According to BEEF-vdW, ordered LiMg$_{0.5}$Zn$_{0.5}$Sb [P-4m2] has a volume per atom of 24 A^3/atom.
At the r2SCAN meta-GGA level, Sr$_3$HgF$_8$ [Pm-3m] shows a volume per atom of 16 A^3/atom.
At the PET-OMat-S (machine-learned potential) level, ordered TiTa$_{0.5}$Nb$_{0.5}$C$_2$ [P2/m] shows a volume per atom of 11 A^3/atom.
At the GGA-PBEsol level, AlBP$_2$ [P-4m2] (-0.5% uniaxial strain along [110]) shows a volume per atom of 16 A^3/atom.
At the GGA-PBEsol level, VPt$_2$Ni$_2$ [C2/m] shows a volume per atom of 13 A^3/atom.
As measured, ZrSi (Cmcm) has a volume of 17.49 Å³/atom (diffraction). According to GGA-PBEsol, zirconium monosilicide (ZrSi) [F-43m] has a volume per atom of 27 A^3/atom.
At the BLYP level, SrCaIr4Ge4 [Cmmm] shows a volume per atom of 20 A^3/atom.
At the EAM (force field) level, TaPt [Cmcm] (+3% biaxial strain in the (010) plane) shows a volume per atom of 18 A^3/atom.
Measurements on unstrained In6WO12 (R-3) find a volume of 12.19 Å³/atom (diffraction). According to GGA-PBEsol, In$_6$WO$_{12}$ [R-3] (+1.5% biaxial strain in the (0001) plane) has a volume per atom of 13 A^3/atom.
At the r2SCAN meta-GGA level, NaAu$_2$PSe$_4$ [I222] (at 1.5 GPa) shows a volume per atom of 25 A^3/atom.
Experiment gives Mg2SiO4 (Pnma) a volume of 10.34 Å³/atom (296 K, diffraction). At the r2SCAN meta-GGA level, dimagnesium silicate (Mg$_2$SiO$_4$) [Fddd] shows a volume per atom of 10 A^3/atom.
At the AM05 level, cubic manganese hexafluorozirconate shows a volume per atom of 17 A^3/atom.
According to r2SCAN meta-GGA, ordered Ba$_{0.5}$Sr$_{0.5}$SnTe$_2$ [P2/m] has a volume per atom of 37 A^3/atom.
At the r2SCAN meta-GGA level, CdTl4Sb4Te [R3m] shows a volume per atom of 37 A^3/atom.
According to r2SCAN+rVV10, TaRu$_2$Cu [I-4m2] has a volume per atom of 14 A^3/atom.
When unstrained PoO2 (Fm-3m) is measured, the volume is 15.33 Å³/atom (diffraction). According to GGA-PBEsol, polonium(IV) oxide (PoO$_2$) [Fm-3m] (+2% biaxial strain in the (001) plane) has a volume per atom of 14 A^3/atom.